First-principles data

We ran DFT-r2SCAN on In5N2P2Sb (space group R3m) (pressure: 2 GPa) and found that its change in cell volume is -2.572 %. We ran AM05 on Rh5Ni (space group Cmmm) and found that its electronic DOS in a window of about ±0.2 eV centered on the Fermi energy is 1.735 states/eV per atom. When GeAs4S7 (space group P-3m1) is calculated with GLLB-SC, the CBM effective mass is 0.27 mₑ. When Sn2TiS3Te3 (space group P3m1) (with the lattice vectors of Sn2ZrS3Te3) is calculated with DFT (LDA) (remark: doubtful), the electronic DOS in a window of about ±0.2 eV centered on the Fermi energy is 0.334 states/eV per atom. We ran PET-OMat-S (machine-learned potential) on Nb4In3 (space group I4/mmm) and found that its enthalpy of formation is 0.05 eV/atom. We ran SevenNet-0 (machine-learned potential) on La2Pt5Si2 (space group P4/mmm) and found that its volume per atom is 18.7 Å³/atom. When RbHg2AlTe4 (space group I222) is calculated with DFT-HSE06, the CBM effective mass is 0.24 mₑ. We ran optB88-vdW on CuF2 (space group Cmce) (remark: not the ground state; doubtful: the run may have ended in a false, metastable or unconverged electronic or spin state) and found that its highest spin moment of any atom is 0.000 Bohr magnetons. In the lab, CuF2 (monoclinic distorted rutile, P21/c) shows an ordered moment of 0.75 μB (for Cu, neutron powder diffraction). When La2Pt8P (space group Amm2) is calculated with DFT-r2SCAN, the enthalpy of formation is -1.03 eV/atom. When PtSiGe (space group P4/nmm) is calculated with DFT-r2SCAN, the volume per atom is 17.0 Å³/atom. When V2Ti2O7 (space group Fd-3m) is calculated with HSE12s, the highest spin moment of any atom is 1.930 Bohr magnetons. When Ga5Te6 (space group C2/m) is calculated with DFT-HSE06 (remark: without LO-TO splitting), the top zone-centre optical mode is 179 cm⁻¹. We ran WC on TaZnAl2 (space group I4/mmm) and found that its Debye temperature from elastic constants is 447.7 K. When LaMnSiN (space group P4/nmm) (-3.6% uniaxial strain along [001]) is calculated with DFT-r2SCAN, the electronic DOS in a window of about ±0.2 eV centered on the Fermi energy is 0.533 states/eV per atom, the spin polarization near the Fermi level is -37.97 % and the highest spin moment of any atom is 2.458 Bohr magnetons. We ran HSE06+D3 on CCl2F2 (dichlorodifluoromethane) (space group Fdd2) (pressure: 3 GPa) and found that its distance from chlorine to the furthest atom in its first coordination sphere is 1.729 angstrom and its change in cell volume is -20.40 %. We ran PET-OMat-S (machine-learned potential) on MgZr2N (space group C2/m) (remark: doubtful) and found that its G_VRH is 52.57 GPa, its Young's modulus (Voigt–Reuss–Hill average) is 130.2 GPa, its Poisson's ratio (Voigt–Reuss–Hill average) is 0.238, its aggregate compressional wave velocity VP is 5.497 km s⁻¹, its aggregate shear-wave velocity VS is 3.222 km s⁻¹ and its Debye temperature from elastic constants is 405.1 K. We ran r2SCAN+D3(BJ) on HfZr2TaSe8 (space group P2/m) (under uniaxial strain of +2.4% in the [100] direction) and found that its lattice parameter along the a axis is 6.560 angstrom, its unit-cell edge length b is 3.674 angstrom, its lattice parameter c is 12.34 angstrom, its density ρ is 6.555 g/cm³, its average nearest-neighbor distance is 2.647 angstrom and its smallest first-neighbour distance of selenium is 2.621 angstrom. We ran DFT-PBEsol on MgSn5Se6 (space group C2/m) (+3.6% shear strain between [100] and [010]) and found that its E(ε) − E(0) is 3.145 meV per atom and its shear stress τ is 1.091 GPa. We ran DFT-HSE06 on LiTlTiF6 (space group P312) and found that its calculated direct gap Eg,dir is 5.184 eV. When Hf4ZrTiS2Se10 (space group P1) ((001) biaxial strain, ε = +1%) is calculated with MACE-MPA-0+D3(BJ) (machine-learned potential), the volume per atom is 23.4 Å³/atom. When CsS3F (space group R3m) is calculated with DFT-PBEsol, the volume per atom is 34.6 Å³/atom. When Ag2InSbSe4 (space group Cmme) is calculated with DFT-r2SCAN, the enthalpy of formation is -0.32 eV/atom. When CoPt7 (space group Fm-3m) (ferromagnetic (111) planes stacked antiferromagnetically) is calculated with DFT-r2SCAN, the volume per atom is 14.9 Å³/atom. We ran DFT-PBEsol on Fe4PtNi (space group P6/mmm) ((0001) biaxial strain, ε = -1%) and found that its strain perpendicular to the (0001) plane is 0.397 %. When Fe4Co3 (space group I4/mmm) is calculated with GAM, the magnetic moment is 2.40 μB per atom. We ran r2SCAN+rVV10 on SrGe2P2 (space group R-3m) (remark: doubtful: it includes the strain energy of another functional's geometry) and found that its enthalpy of formation is -0.47 eV/atom. When CsCl-type NiMn ((001) biaxial strain, ε = -0.5%) is calculated with OFR2, the electronic DOS in a window of about ±0.2 eV centered on the Fermi energy is 0.691 states/eV per atom, the mean carrier speed at the Fermi energy is 3.424 10⁵ m/s, the spin polarization near the Fermi level is -55.75 %, the highest spin moment of any atom is 3.623 Bohr magnetons, the E(ε) − E(0) is -1.766 meV per atom and the average of the two in-plane principal stresses (tension taken as positive) is 1.486 GPa. When Hf2S (dihafnium sulfide) (space group P6_3/mmc) (under uniaxial strain of -2.4% in the [1-100] direction) is calculated with WC, the calculated electronic band gap is 0.00 eV. When YAl2CNO (space group R-3m) is calculated with DFT-PBEsol, the volume per atom is 12.1 Å³/atom. When MgAu2F12 (space group P-4m2) (at 0.5 GPa) is calculated with r2SCAN+D3(BJ), the change in cell volume is -1.964 %. When Ta5W3N6 (space group C2/m) is calculated with AM05, the electronic DOS in a window of about ±0.4 eV centered on the Fermi energy is 0.393 states/eV per atom. We ran r2SCANh on ordered GaSe0.5S0.5 (space group P2_1/m) and found that its calculated electronic band gap is 2.24 eV.